Computed values

Calculations on hexagonal Zr6TiY (P-6m2, hexagonal) with MACE-MPA-0 (machine-learned potential) yield a formation energy of 0.1 eV per atom. With HSE, we obtain for rhombohedral Hg4PbSSe4 (R3m, rhombohedral) a calculated band gap of 0.0 eV. Calculations on trigonal PbSi5C3Ge3 (P3m1, trigonal) with GGA-PBEsol yield a density of states within about 0.4 eV of the Fermi level of 0.265 states/eV per atom. Calculations on V5WFe4 (P4/mmm) with GGA-PBEsol yield an elastic constant C11 of 344.5 GPa, an elastic constant C12 of 202.6 GPa, an elastic constant C13 of 168.9 GPa, an elastic constant C33 of 363.7 GPa, an elastic constant C44 of 67.90 GPa and a Poisson's ratio (Hill average) of 0.357. With LDA, we obtain for Au2Sn3Pb (P-4m2) (remark: doubtful: the k-mesh, or the interpolation on it, may be too coarse) a density of states within about 0.4 eV of the Fermi level of 0.577 states/eV per atom. Calculations on hexagonal Ir6TaNb (P-6m2, hexagonal) with r²SCAN yield a density of states within about 0.2 eV of the Fermi level of 0.349 states/eV per atom. Calculations on orthorhombic VSe (Cmcm, orthorhombic) (+1.5% uniaxial deformation along [010]) with GGA-PBEsol yield a net magnetic moment of 0.0 μB per atom. Calculations on cubic CaVO3 (Pm-3m) with SCAN+rVV10 yield a formation energy of -3.1 eV per atom. With LDA, we obtain for triclinic GaB4As3PSb (P1, triclinic) (under 12 GPa) a hole mass (harmonic mean over directions) of 0.239 m_e. Calculations on orthorhombic SO2 (Aea2, orthorhombic) (under 1.5 GPa) with HSE06+D3 yield a volume of 17 Å³ per atom. In experiments on SO2 (Aea2) at ambient pressure, the volume is 18.45 Å³/atom (143 K, diffraction). Calculations on tetragonal SnPt6Co (P4/mmm, tetragonal) (+2% (001) biaxial strain) with N12 yield a net magnetic moment of 0.4 μB per atom. With MACE-MPA-0 (machine-learned potential), we obtain for monoclinic Pt4SiGe3 (Pm, monoclinic) a lowest optical phonon at the zone centre (negative if imaginary) of 27.32 cm⁻¹. Calculations on tetragonal AlInZrLu (P4mm, tetragonal) with r2SCAN+SOC yield a density of states within about 0.2 eV of the Fermi level of 0.892 states/eV per atom and a mean Fermi velocity of 3.199 10⁵ m/s. Calculations on Ti2Mo5Co (Pmmm) (+1% uniaxial strain along [100]) with EAM (force field) yield an energy relative to the unstrained cell of 1.110 meV/atom and a uniaxial stress, positive in tension of 2.272 GPa. With HSE, we obtain for cubic SnTi3 (Pm-3m, cubic) (-0.8% (001) biaxial strain) a volume of 18 Å³ per atom. With r2SCAN+D4, we obtain for orthorhombic C2H4S2 (Pna21, orthorhombic) a volume of 14 Å³ per atom.